iridium oxide (IrO2) in P42/mnm, pressure: 3 GPa by PET-OMAD-S (machine-learned potential) -> atomic volume 10.4 A^3/atom [experimental value: IrO2 (P42/mnm) at ambient pressure: volume 10.68 Å³/atom (diffraction)]
silicon carbide (SiC) in P3m1, pressure: 7.5 GPa by DFT (PBEsol) (remark: without LO-TO splitting) -> top zone-centre optical mode 952 cm⁻¹ [experimental value: SiC (3C (zinc blende), F-43m) at ambient pressure: highest zone-centre phonon 797.5 cm⁻¹ (292 K, FTIR reflectance)]